Calculated properties

According to optPBE-vdW, KCO2H (Cmcm) (+2% biaxial strain in the (100) plane) has a mean electron mass of 2.09 m_e.

At the PBEsol level, Zr2Ti2Ru3N7 (R3m) shows a volume of 10.1 Å³/atom.

According to LDA, CaHgGe (P63mc) has an energy of formation of -0.62 eV/atom.

At the optB86b-vdW level, TaNb2MoW12 (Fmmm) (under 16 GPa) shows a density of states within about 0.4 eV of the Fermi level of 0.425 states/eV per atom.

According to LDA, Cu2NF (I41/amd) has a density of states within about 0.2 eV of the Fermi level of 0.796 states/eV per atom.

At the PET-OMat-S (machine-learned potential) level, Ti2MnPt2CoAl2 (C2) (remark: not the ground state) shows a bulk modulus of 177 GPa.

According to PET-OMat-S (machine-learned potential), Sr2Sb2O7 (C2/m) has a shear modulus (Hill average) of 21.46 GPa, a Young's modulus (Hill average) of 58.52 GPa, a Poisson's ratio (Hill average) of 0.364, a longitudinal speed of sound in a polycrystal of 4.821 km/s, a transverse speed of sound in a polycrystal of 2.230 km/s and an elastic Debye temperature of 282.4 K.

According to PBEsol, Ru2Ir3Ag3 (Pmm2) (fixed Ru2Co3Ag3 cell) has a density of states within about 0.2 eV of the Fermi level of 1.172 states/eV per atom.

According to PBEsol, PtPd2Ni6 (C2/m) has a net moment of 0.57 μB/atom.

At the HSE06 level, NaLu2NbO6 (P21/c) shows a theoretical band gap of 5.29 eV.

At the rMS-RPBEl level, CrPd2 (P21/m) shows a net moment of 0.00 μB/atom.

At the BEEF-vdW level, NbTiN (P4/nmm) shows an energy of formation of -0.79 eV/atom.

When SnS0.4Se1.6 (alloy, P-3m1) is measured, the optical gap is 1.41 eV (300 K, piezoreflectance). According to HSE06, Sn5S2Se8 (C2/m) has a theoretical band gap of 1.39 eV.

In experiments on Ti9O17 (P-1), the volume is 10.45 Å³/atom (diffraction). According to r2SCAN+D3(BJ)-ATM, Magnéli phase Ti9O17 has a volume of 10.4 Å³/atom.

According to optB86b-vdW+U+SOC, Gd2CN2O2 (P-3m1) (biaxial ε∥ = +1.6%, (0001) plane) has a net moment of 1.99 μB/atom.

At the rSCAN level, Cu2AlGaSe4 (I-4) shows a hole mass (harmonic mean over directions) of 0.341 m_e and a median energy of the optical transitions of 5.003 eV.